Simulation summary

At the PBE level, the tantalum titanium phosphide TaTiP2 in P4/mmm shows a N(E) within ~0.4 eV of E_F of 0.605 states/eV per atom.
At the r²SCAN level, a two-dimensional crystal of Hf2S2Se3Te3Zr2 shows an EA of 5.03 eV.
At the PBEsol level, Ag2Cr3Se6Te in P-62m shows a mean atomic volume of 19.0 A^3/atom.
As measured, KLaTiO4 (P4/nmm) has a = 3.841, c = 13.47 Å (298 K, diffraction). At the PBEsol level, the potassium lanthanum titanium oxide KLaTiO4 in P4/nmm shows a lattice parameter along the a axis of 3.822 angstrom, a unit-cell edge length c of 13.41 angstrom, a theoretical density of 4.915 g cm⁻³, a mean nearest-neighbor separation of 2.112 angstrom and a shortest interatomic contact of 1.748 angstrom.
At the r²SCAN+D3(BJ) level, the tungsten molybdenum sulfide W2MoS6 in Cm shows a mean atomic volume of 17.9 A^3/atom.
According to PBE, the (0001) surface of β-Sn3N4 in P63/m (6.9 Å film) (remark: doubtful: it includes the strain energy of another functional's geometry) has a surface energy σ of 1.25 J m-2.
According to MACE-MPA-0 (machine-learned potential), the yttrium tantalum niobium oxide Y2TaNbO8 in P2 has a formation enthalpy of -3.35 eV atom⁻¹.
In the lab, GaSe (P-6m2) shows an ionisation energy of 5.4 eV (ultraviolet photoemission in ultrahigh vacuum). According to HSE06@PBE, a two-dimensional crystal of 2H ε-GaSe (2 layers) has an ionization energy of 5.86 eV.
Experiment gives bulk PdSSe (alloy, Pbca) a band gap of 0.65 eV. According to HSE03, a (100) slab of PdSSe in Pca21 (5.7 Å film) has a calculated energy gap of 0.00 eV.
At the PBEsol level, the (10-10) surface of RuCu in R-3m (5.3 Å film) shows a WF of 4.79 eV.
At the PBEsol level, a neutral Va_V center (next to 6 N) in CN2V3 in P-3m1 (24-atom cell, from the pure elements) (remark: doubtful: it includes the strain energy of another functional's geometry) shows a formation enthalpy of 2.12 eV.
According to PBE, a (110) slab of behierite (BO4Ta) (13.2 Å film) has an ionization energy of 8.00 eV.
At the PBEsol level, a (111) slab of fluorite-type PtSn2 (3.7 Å film) shows a surface energy σ of 0.74 J m-2.
According to MACE-MPA-0+D3(BJ) (machine-learned potential), the lithium aluminum gallium sulfide Li3Al2GaS6 in C2 has a bulk modulus of 27 GPa.
According to PBE+D3(BJ), an As_Te center in moncheite (PtTe2) (1 in 18) has a N(E) within ~0.4 eV of E_F of 0.356 states/eV per atom.
According to PBEsol, a Ta_W center in tetragonal O3W in P4/ncc (1 in 8) (remark: doubtful) has a change in cell volume per atom of 3.445 %.
According to r²SCAN, Bi2GeSb2SnTe8 in P2 has a mean atomic volume of 34.7 A^3/atom.
According to PBEsol, a two-dimensional crystal of Hf2S4Se2Zr has an EA of 5.17 eV.
According to PET-OMat-S (machine-learned potential), a neutral H_i center in indium gallium aluminum nitride InGa3Al2N6 in P3m1 (36-atom cell, from the pure elements) has a formation enthalpy of 1.00 eV.
At the r²SCAN level, Al2In3P3Sb2 in Cm shows a mean atomic volume of 26.9 A^3/atom.
At the PBEsol level, a (100) slab of CCrS in Pmn21 (4.3 Å film) (remark: doubtful: the cell's symmetry or starting geometry may have kept it from a lower structure) shows a calculated energy gap of 0.37 eV.
According to MACE-MPA-0 (machine-learned potential), intermetallic Mn2CoPtNi12 in I4/mmm has a bulk modulus of 197 GPa.
According to PET-OMat-S (machine-learned potential), a neutral Vac_Al center in scandium indium aluminum nitride Sc2InAl2N5 in R-3m (40-atom cell, from the pure elements) has a formation enthalpy of 7.16 eV.
According to PBEsol, TiVGe2 in Imm2 (remark: without LO-TO splitting) has a maximum zone-center phonon frequency (no LO-TO splitting) of 339 1/cm.
According to SevenNet-l3i5+D3(BJ) (machine-learned potential), the (010) surface of HfZrO4 in Pc (15.1 Å film) has a surface energy σ of 2.03 J m-2.
When LaAuSb2 (P4/nmm) is measured, the volume is 25.66 Å³/atom (diffraction). According to LDA, the lanthanum gold antimonide LaAuSb2 in P4/nmm has a mean atomic volume of 24.8 A^3/atom.
According to LDA, Ge2N4Sn in Cc has a calculated energy gap of 0.61 eV.
According to PBEsol, the (100) surface of Ga4AlAs5 in I-4 (13.5 Å film) has a mean nearest-neighbor separation of 2.477 angstrom, a slab thickness d between the centres of the outermost atoms of 13.49 angstrom and a shortest interatomic contact of 2.435 angstrom.
According to PBE, B substituting for Zn in Mg3Zn2O5 in Immm (1 in 10) has a ΔE_sub of 1.42 eV.
According to LDA, Ta substituting for Ti in TiRuO4 in Cmmm (1 in 4) (remark: doubtful: it includes the strain energy of another functional's geometry) has a ΔE_sub of -0.03 eV.
At the vdW-DF2 level, a (010) slab of titanium vanadium oxide TiVO4 in Cmmm (9.9 Å film) shows a N(E) within ~0.2 eV of E_F of 0.339 states/eV per atom, a spin polarisation of the electronic states near the Fermi level of 99.99 % and a largest local spin magnetic moment μ_spin of 1.374 μ_B.
At the r²SCAN level, the (010) surface of PdNiGaAs in Pmn21 (16.9 Å film) shows a N(E) within ~0.2 eV of E_F of 0.428 states/eV per atom.